compound & symmetry & system & functional & remark & result & expt. \\
\hline
HfNiP & P63/mmc & - & HSE06 & - & density of states within about 0.2 eV of the Fermi level 0.390 states/eV per atom & - \\
CuIrPt$_{2}$ & Pmmm & - & optB88-vdW & - & volume 14.6 Å³ per atom & - \\
HfS$_{6}$TiZr & R3 & - & HSE06+D3(BJ) & - & calculated band gap 1.06 eV & - \\
Al$_{2}$CS & P-4m2 & - & v2-sregTM & - & hole mass (harmonic mean over directions) 0.490 m_e & - \\
Ba$_{4}$Cu & Pm-3m & same cell size and shape as Ba$_{4}$Pt & HSE06 & - & calculated band gap 0.00 eV & - \\
2H-tin disulfide & P-3m1 & under +1.5% shear between [1-100] and [0001] & r2SCAN+D3(BJ) & - & lowest optical phonon at the zone centre (negative if imaginary) 207.8 cm⁻¹; mean lattice thermal conductivity at 300 K 11.54 W/(m K); lattice thermal conductivity across the c axis at 300 K 16.24 W/(m K); mean lattice thermal conductivity at 300 K with a single isotope of each element 11.79 W/(m K) & SnS2 (P-3m1): thermal conductivity = 3.45 W/(m K) (nanostructure, 16 nm, in the basal plane, 295 K, microfabricated thermoelectric measurement platform) \\
Ag$_{4}$CuSi & P4/mmm & - & AM05 & - & volume 17.5 Å³ per atom & - \\
potassium gallium hydride (KGaH$_{4}$) & F-43m & - & PBEsol & - & lowest optical phonon at the zone centre (negative if imaginary) -97.41 cm⁻¹; mean electronic relative permittivity 2.956; long-wavelength refractive index (mean over directions) 1.719; birefringence (extraordinary less ordinary index) 0.000 & - \\
K$_{3}$NbO$_{9}$Ta$_{2}$ & Cmmm & - & HSE06 & - & calculated smallest direct gap 3.537 eV & - \\
Se$_{2}$TaTe$_{2}$W & P3m1 & - & r2SCAN & - & density of states within about 0.2 eV of the Fermi level 0.475 states/eV per atom & - \\
CsRbTe & F-43m & - & WC & without LO-TO splitting & highest zone-center phonon 79 cm⁻¹ & - \\
zinc-blende ZnSe & F-43m & +3% uniaxial strain along [110] & HSE06 & - & calculated smallest direct gap 2.300 eV & unstrained ZnSe (zincblende, F-43m): band gap = 2.7 eV (298 K) \\
Al$_{2}$Se$_{4}$Te & I4/m & - & LDA & - & volume 24.1 Å³ per atom & - \\
GaPdSrZn & R3m & - & r2SCAN & - & lattice constant a 4.386 Å; lattice constant c 16.41 Å; density 5.997 g/cm³; mean distance to the nearest neighbour 2.712 Å & - \\
ordered Ti$_{2}$BiSb$_{2.5}$As$_{0.5}$ & Amm2 & (010) biaxial strain, ε = -1.2% & PET-OMat-S (machine-learned potential) & - & energy relative to the unstrained cell 3.743 meV/atom; mean in-plane stress, positive in tension -2.375 GPa & - \\
Ag$_{3}$AuCa$_{2}$ & R-3m & same cell size and shape as Ca$_{2}$Pd$_{3}$Au & PET-OMat-S (machine-learned potential) & - & lowest optical phonon at the zone centre (negative if imaginary) 50.68 cm⁻¹ & - \\
As$_{2}$CoLaNi & I-4m2 & -3% [001] uniaxial strain, lateral dimensions fixed & optB86b-vdW & - & density of states within about 0.2 eV of the Fermi level 0.860 states/eV per atom; spin polarisation near the Fermi level -37.51 %; largest spin moment on one atom 0.393 μB; energy relative to the unstrained cell 6.588 meV/atom; uniaxial stress, positive in tension -4.425 GPa & - \\
germanium phosphide (GeP) & R-3m & - & LDA & doubtful: it includes the strain energy of another functional's geometry & energy relative to the P-3m1 structure 17.69 meV/atom & - \\
MgAs2S6 & C2/m & - & MS0 & doubtful: it includes the strain energy of another functional's geometry & formation energy -0.20 eV per atom & - \\
PbHg2MgTe2S2 & C2 & - & LDA & doubtful: it includes the strain energy of another functional's geometry & energy of mixing from PbHg2MgTe4 and PbHg2MgS4 in the I-4 structure -3.636 meV/atom & - \\
RhTiZn & C2/c & - & PET-OMat-S (machine-learned potential) & - & shear modulus (Hill average) 48.53 GPa; Young's modulus (Hill average) 131.4 GPa; Poisson's ratio (Hill average) 0.354; longitudinal speed of sound in a polycrystal 5.146 km/s; transverse speed of sound in a polycrystal 2.448 km/s; elastic Debye temperature 334.1 K & - \\
Sc2InAl2GaN6 & Pm & - & PBEsol & - & electron effective mass 0.50 electron masses & - \\
MgPb$_{4}$Se$_{5}$ & Immm & - & r2SCAN & - & formation energy -0.80 eV per atom & - \\
NbNi$_{4}$ & I4/m & - & HSE06 & - & calculated band gap 0.00 eV & - \\